Computed values

| Compound | Space group | System | Functional | Result | experiment |
|---|---|---|---|---|---|
| NbWGeSi₃ | Amm2 | - | r²SCAN | electronic density of states near the Fermi level (within about 0.2 eV) 0.247 states/eV per atom | - |
| PtNi | R3̄m | - | SCAN | electronic density of states near the Fermi level (within about 0.2 eV) 0.386 states/eV per atom; ⟨v_F⟩ 7.509 10⁵ m/s; spin polarization ratio near the Fermi energy -13.59 %; maximum local spin moment 1.061 μB | Ni0.5Pt0.5 (alloy, Fm-3m): ordered moment = 0.28 μB (for Ni, magnetic diffuse neutron scattering) |
| WC-type NbN | - | +0.5% biaxial strain in the (0001) plane | LDA+SOC | electronic density of states near the Fermi level (within about 0.2 eV) 0.124 states/eV per atom | - |
| C15 SrIr₂ | - | - | GGA-PBE | electronic density of states near the Fermi level (within about 0.2 eV) 1.077 states/eV per atom | - |
| ZrWSi₂ | Pmmm | at 9 GPa | LDA | electronic density of states near the Fermi level (within about 0.2 eV) 0.546 states/eV per atom; ⟨v_F⟩ 5.539 10⁵ m/s | - |
| Pt₃Zn₃Ga₂ | Pmm2 | - | GGA-PBE | electronic density of states near the Fermi level (within about 0.2 eV) 0.327 states/eV per atom | - |
| Mn₂Fe₂PdNi₃ | Pmmm | -1.5% uniaxial strain along [010] | GGA-PBE | electronic density of states near the Fermi level (within about 0.2 eV) 1.087 states/eV per atom; spin polarization ratio near the Fermi energy -48.38 %; maximum local spin moment 3.363 μB; strain energy E_s 0.841 meV per atom; σ_uniaxial (tensile > 0) -1.295 GPa | - |
| Ti₂HfCN₂ | Immm | -1.6% biaxial strain in the (100) plane | GGA-PBEsol | electronic density of states near the Fermi level (within about 0.2 eV) 0.312 states/eV per atom; strain energy E_s 10.16 meV per atom; mean in-plane stress (negative in compression) -10.03 GPa | - |
| δ-AuSn | - | +3% biaxial strain in the (10-10) plane | GGA-PBEsol | electronic density of states near the Fermi level (within about 0.2 eV) 0.335 states/eV per atom; ⟨v_F⟩ 11.11 10⁵ m/s; mean in-plane stress (negative in compression) 2.585 GPa | - |
| Mn₃Co₄ | R3̄m | -3% biaxial strain in the (0001) plane, other dimensions held | LDA | electronic density of states near the Fermi level (within about 0.2 eV) 1.399 states/eV per atom; strain energy E_s 49.15 meV per atom; mean in-plane stress (negative in compression) -29.34 GPa | - |
| In₆GeS | P6̄m2 | at 2 GPa | GGA-PBEsol | electronic density of states near the Fermi level (within about 0.2 eV) 0.382 states/eV per atom | - |
| NbMoCo₄ | F4̄3m | -3.6% biaxial strain in the (001) plane, other dimensions held | GGA-PBE | electronic density of states near the Fermi level (within about 0.2 eV) 1.619 states/eV per atom | - |